Calculated properties

We ran PBEsol on Br4Cl2K2Ti (I4/mmm) (remark: doubtful) and found that its me* is 1.60 m₀.
When As4BGa2In (Pm) is calculated with MACE-MPA-0 (machine-learned potential), the V/N is 22.7 A^3/atom.
We ran PET-OMat-S+D3(BJ) (machine-learned potential) on SSeW (R3m) and found that its V/N is 18.7 A^3/atom.
We ran r²SCAN on AgAl6CuTi4 (C2/m) and found that its V/N is 15.6 A^3/atom.
We ran r²SCAN on Al2CdSe2Te2 (C2) and found that its me* is 0.22 m₀.
We ran SOGGA11 on HfZrN2Se (C2/m) and found that its V/N is 14.9 A^3/atom.
We ran LDA on CsScCdCl6 (P312) and found that its softest optical mode frequency at q = 0 (negative if unstable) is 33.25 cm-1.
We ran LAK on ScAuO2 (P63/mmc) and found that its me* is 0.65 m₀.
We ran vdW-DF3-opt2 on AlB2-type niobium diboride and found that its V/N is 9.2 A^3/atom.
We ran MACE-MPA-0 (machine-learned potential) on HfVP (P-62m) and found that its V/N is 14.9 A^3/atom.
When AgAuC2Ir2Lu4 (I4/mmm) is calculated with vdW-DF2, the electronic DOS in a window of about ±0.2 eV centered on the Fermi energy is 0.306 states/eV per atom.
We ran PBEsol on CrMn2Si (Fm-3m) (remark: without LO-TO splitting) and found that its highest optical phonon frequency at Γ is 383 cm-1.
When LaMg2Zn2 (C2/m) is calculated with HSE06 (remark: doubtful: it relaxed to a cell whose proportions differ from the given one's by over 8%), the V/N is 24.1 A^3/atom.
We ran HSE06+D3 on ClOSr (C2/m) (keeping the CaOCl lattice) (remark: without LO-TO splitting) and found that its highest optical phonon frequency at Γ is 970 cm-1.
When Pb5Pt6Sn (R32) (-0.75% (0001) biaxial strain) is calculated with PBEsol, the softest optical mode frequency at q = 0 (negative if unstable) is 53.04 cm-1.
When wurtzite cadmium(II) sulfide (uniaxial strain ε = -1.5% along [1-100]) is calculated with Stillinger-Weber (force field), the E_strain is 1.853 meV/atom and the stress along the uniaxial loading direction (positive for tension) is -1.595 GPa.
We ran PBEsol on B3NP2 (Imm2) (remark: doubtful) and found that its ⟨ε∞⟩ is 8.636, its lattice thermal conductivity (κxx + κyy + κzz)/3 at 300 K is 123.2 W/(m·K), its κl,avg (300 K, no isotope scattering) is 129.9 W/(m·K) and its long-wavelength refractive index n∞ averaged over polarisation directions is 2.939.
When AgGa2Ge (P4/mmm) is calculated with HSE06 (remark: doubtful: the k-mesh, or the interpolation on it, may be too coarse), the electronic DOS in a window of about ±0.2 eV centered on the Fermi energy is 0.363 states/eV per atom and the Fermi velocity averaged over the Fermi surface is 11.24 10⁵ m/s.
When Ba2Cl2FH (P-4m2) is calculated with optPBE-vdW (remark: doubtful), the harmonic average of the effective mass of holes over crystal directions is 4.016 m₀.
When Ba2TaSnO6 (P4/mmm) is calculated with r²SCAN, the softest optical mode frequency at q = 0 (negative if unstable) is 64.17 cm-1.
When NbO7Sr2Ta (Cm) (-1.5% (001) biaxial strain) is calculated with r²SCAN, the calculated direct gap Eg,dir is 4.851 eV.
When AlOTi2 (P6_3/mmc) is calculated with LDA (remark: doubtful: it includes the strain energy of another functional's geometry), the E_f is -1.80 eV atom⁻¹.
We ran HISS on PdAg3Zn4 (P4/mmm) (remark: without LO-TO splitting) and found that its highest optical phonon frequency at Γ is 180 cm-1.
Measurements on K2HgSnSe4 (I-42m) find a volume of 28.27 Å³/atom (diffraction). We ran r²SCAN on K2HgSnSe4 (I-42m) and found that its V/N is 29.1 A^3/atom.